When neutral selenium on the tantalum site (Se_Ta) in hexagonal Mo1 S2 Se2 Ta1 (space group P-6m2, hexagonal) (24-atom cell) is calculated with LAK (remark: doubtful), the density of states N(E) averaged over approximately EF ± 0.4 eV is 0.196 states/eV per atom.
When tetragonal As2 In4 P1 Sb1 (space group P-42m, tetragonal) is calculated with PBE, the maximum phonon frequency at Γ (simulation cell) is 271.6 cm⁻¹ and the energy of mixing ΔE_mix (reference states: In4As3P and In4Sb3P, both in space group P-43m) is 12.78 meV per atom.
When the (100) facet of orthorhombic Cd1 Pb1 Se2 (space group Pmn2_1, orthorhombic) (8.1 Å film) is calculated with HSE06@PBE, the EA is 3.78 eV.
We ran r2SCAN on the (11-20) facet of trigonal Cd2 Mg1 O3 (space group P3m1, trigonal) (8.7 Å film) and found that its EA is 4.37 eV.
When aluminum substituting for germanium (Al_Ge) in orthorhombic lithium metagermanate (Li2GeO3) (space group Cmc2_1, orthorhombic) (1 in 6) is calculated with r²SCAN+rVV10, the total spin moment ms of the cell is 1 μ_B and the largest local magnetic moment (spin contribution) is 0.367 μ_B.
When neutral ruthenium on the titanium site (Ru_Ti) in tetragonal Nb1 Ru2 Ti1 (space group P4/mmm, tetragonal) (32-atom cell, from the pure elements) is calculated with PBE, the defect formation enthalpy ΔHf is 2.64 eV.
When the (11-20) facet of rhombohedral magnesium tin nitride (MgSnN2) (space group R3m, rhombohedral) (5.1 Å film) is calculated with PBE+D3(BJ) (remark: doubtful: the gap is so narrow that the bands may be crossed or inverted), the calculated band gap Eg is 0.12 eV. Experimentally, bulk MgSnN2 (alloy, Fm-3m) has a band gap of 2.3 eV.
We ran revPBE+D3(BJ) on the (110) surface of SnSiO4 (space group C2221) (10.5 Å film) and found that its E_vac − E_VBM is 8.44 eV.
When PbSb2O6-type strontium metaantimonate (space group P-31m, trigonal) is calculated with SevenNet-l3i5 (machine-learned potential), the volume is 15.0 Å³/atom. In experiments on it, the volume is 14.35 Å³/atom (294 K, diffraction).
We ran PBE+D3(BJ) on aluminum substituting for tin (Al_Sn) in monoclinic S6 Sn2 Ti1 (space group C2/m, monoclinic) (1 in 6) and found that its cell parameter a is 12.80 Å, its unit cell dimension b is 3.557 Å, its c-axis length is 8.235 Å, its ⟨dNN⟩ (dopant site, 6-fold coordination) is 2.438 Å and its atomic volume change ΔΩ/Ω0 is -3.701 %.
When the (110) surface of zinc-blende ZnS (space group F-43m) (7.6 Å film) is calculated with Stillinger-Weber (force field), the E_surf is 1.19 J/m².
When the (110) facet of cubic Li1 Mg1 Pt1 Sn1 (space group F-43m, cubic) (9.1 Å film) is calculated with SevenNet-l3i5 (machine-learned potential), the E_surf is 0.62 J/m².
When a substitutional niobium dopant (Nb_Fe) in α-elemental iron (1 in 32) is calculated with MACE-MPA-0 (machine-learned potential), the ΔE_sub is -0.07 eV.
When ilmenite-type magnesium metastannate is calculated with r²SCAN+rVV10, the calculated width of the largest electronic gap close to EF is 3.407 eV and the calculated E_gap (HOMO-LUMO) is 3.407 eV. When MgSnO3 (phase not stated) is measured, the optical gap is 3.38 eV (film, direct allowed, spray-deposited from 1:1 Mg:Sn solution, annealed at 500 C, Tauc plot).
When the (010) facet of orthorhombic Ge5 Sn1 (space group Imm2, orthorhombic) (12.4 Å film, hydrogen-capped) is calculated with PBEsol, the E_surf with the bulk solid and H2 molecules as reference states is 0.385 J/m².
When the (010) surface of Cd3HgTe4 (space group Cm) (9.2 Å film) is calculated with PBEsol, the E_surf is 0.21 J/m².
We ran PBEsol on W substituting for Mo in MoGe2 (space group Pnma) (25% W) and found that its density of states N(E) averaged over approximately EF ± 0.4 eV is 0.144 states/eV per atom.
When the (100) facet of β-gallium sesquioxide (space group C2/m, monoclinic) (6.0 Å film) is calculated with LDA (remark: doubtful: it includes the strain energy of another functional's geometry), the E_surf is 0.77 J/m².
We ran HSE03 on the (100) facet of orthorhombic ordered InP0.4Sb0.6 (space group Imm2, orthorhombic) (8.9 Å film) and found that its EA is 3.68 eV.
When the (100) facet of tetragonal Ba1 Bi1 Sr1 (space group I4/mmm, tetragonal) (5.1 Å film) is calculated with LDA, the E_vac − E_VBM is 0.40 eV.
We ran LDA on trigonal S4 Se3 Te1 Ti4 (space group P3m1, trigonal) (remark: doubtful: it includes the strain energy of another functional's geometry) and found that its heat of formation is -1.39 eV atom⁻¹.
We ran SevenNet-l3i5 (machine-learned potential) on the (10-11) facet of ilmenite-type sodium metaniobate (space group R-3, rhombohedral) (17.9 Å film) and found that its E_surf is 0.62 J/m².
We ran PBEsol on the (110) facet of tetragonal ordered Rb0.5Na0.5F (space group P4/mmm, tetragonal) (5.3 Å film) and found that its EA is 1.02 eV.
When Ta2WS6 (space group Cm) is calculated with PBE+D3(BJ), the density of states N(E) averaged over approximately EF ± 0.2 eV is 0.531 states/eV per atom.